First-principles data

In the lab, unstrained TeO2 (P41212) shows a volume of 14.66 Å³/atom (diffraction). Calculations on TeO<sub>2</sub> (tellurium dioxide) [Fdd2] (under biaxial strain of +1% in the (001) plane) with r²SCAN+rVV10 yield a cell volume per atom of 15 Å^3/atom.